C15 LaPt2
functional: r²SCAN
volume: 19.9 Å³ per atom
observed: volume = 19.43 Å³/atom (diffraction)

chalcopyrite copper iron disulfide
functional: PBE0
volume: 18.6 Å³ per atom
observed: volume = 18.22 Å³/atom (diffraction)

demicheleite-(I) (BiSI) (Pnma)
functional: HSE06
remark: it relaxed far from the starting structure
volume: 33.8 Å³ per atom
observed: volume = 29.62 Å³/atom (diffraction)

alpha-MoO3 (Pnma)
functional: HSE06+D3
remark: D3 may have made this false
volume: 12.6 Å³ per atom
observed: volume = 12.68 Å³/atom (293 K, diffraction)

Mg10Si3O14(OH)4 (Pnn2)
functional: HSEsol
volume: 8.7 Å³ per atom
observed: volume = 8.94 Å³/atom (diffraction)

2H graphite (carbon)
functional: HSE06+D3
volume: 8.8 Å³ per atom
observed: volume = 8.82 Å³/atom (diffraction)

CoPt3 (Pm-3m)
functional: BLYP
volume: 15.6 Å³ per atom
observed: volume = 14.06 Å³/atom (diffraction)

gamma-titanium monoaluminide (P4/mmm, No. 123)
functional: PBE0
volume: 16.3 Å³ per atom

Nowotny–Juza lithium zinc phosphide
functional: r²SCAN
volume: 15.5 Å³ per atom
observed: volume = 16.08 Å³/atom (diffraction)

Ag3CuS2 (I41/amd, No. 141)
functional: r2SCAN0
volume: 18.7 Å³ per atom
observed: volume = 18.41 Å³/atom (diffraction)

Ag6Mo10O33 (P-1, No. 2)
functional: PBE+D3
volume: 13.5 Å³ per atom
observed: volume = 13.71 Å³/atom (diffraction)

antimony(III) fluoride (SbF3) (Ama2, No. 40)
functional: MS2
volume: 16.4 Å³ per atom
observed: volume = 16.76 Å³/atom (diffraction)

CeWO4Cl (Pc, No. 7)
functional: LDA
volume: 14.7 Å³ per atom
observed: volume = 15.78 Å³/atom (298 K, diffraction)

PbVO3Cl (Pnma, No. 62)
functional: MS2
volume: 15.9 Å³ per atom

orthoferrite samarium ferrite
functional: BLYP
volume: 12.3 Å³ per atom
observed: volume = 11.63 Å³/atom (diffraction)

Ba2Cu3O4Cl2 (I4/mmm, No. 139)
functional: RPBE
volume: 21.3 Å³ per atom
observed: volume = 19.10 Å³/atom (diffraction)

double perovskite strontium yttrium niobate
functional: r²SCAN
volume: 14.1 Å³ per atom
observed: volume = 14.05 Å³/atom (293 K, diffraction)

CuHg(SeO3)2 (P21/c)
functional: GGA-PBE
remark: it relaxed far from the starting structure
volume: 17.8 Å³ per atom
observed: volume = 14.51 Å³/atom (293 K, diffraction)

D019 YAl3 (P63/mmc)
functional: HSE06+D3
volume: 18.6 Å³ per atom

Gd(NO3)(OH)2 (P21)
functional: BEEF-vdW
volume: 11.0 Å³ per atom
observed: volume = 10.11 Å³/atom (296 K, diffraction)

bismuth manganese trioxide (BiMnO3) (C2/c, No. 15)
functional: revPBE+D3
volume: 12.2 Å³ per atom

NbIr (P4/mmm, No. 123)
functional: r²SCAN
volume: 15.8 Å³ per atom
observed: volume = 15.65 Å³/atom (diffraction)

rock-salt lanthanum monoselenide (Fm-3m, No. 225)
functional: RPBE
volume: 29.2 Å³ per atom
observed: volume = 27.60 Å³/atom (diffraction)

pyrophanite (MnTiO3) (R-3)
functional: HSEsol
volume: 10.5 Å³ per atom
observed: volume = 10.89 Å³/atom (diffraction)

caesium iodate (CsIO3) (R3m, No. 160)
functional: RPBE
volume: 26.6 Å³ per atom
observed: volume = 20.37 Å³/atom (296 K, diffraction)

CeRu4Sb12 (Im-3)
functional: PBE+D3
volume: 23.4 Å³ per atom

matlockite-type strontium fluoride chloride (P4/nmm, No. 129)
functional: r2SCANh
volume: 19.7 Å³ per atom
observed: volume = 19.74 Å³/atom (diffraction)

HoIr (Pm-3m, No. 221)
functional: LDA
volume: 18.5 Å³ per atom
observed: volume = 19.36 Å³/atom (diffraction)

forsterite (Mg2SiO4) (Pnma)
functional: LAK
volume: 10.3 Å³ per atom
observed: volume = 10.34 Å³/atom (296 K, diffraction)

PbCl2-type ThS2 (Pnma)
functional: rVV10
volume: 23.2 Å³ per atom
observed: volume = 22.29 Å³/atom (diffraction)

Ba2In2Se5 (Pbca, No. 61)
functional: BLYP
volume: 34.9 Å³ per atom
observed: volume = 30.57 Å³/atom (diffraction)

KBaB5O9 (P21/c, No. 14)
functional: MS2
volume: 12.5 Å³ per atom
observed: volume = 12.29 Å³/atom (296 K, diffraction)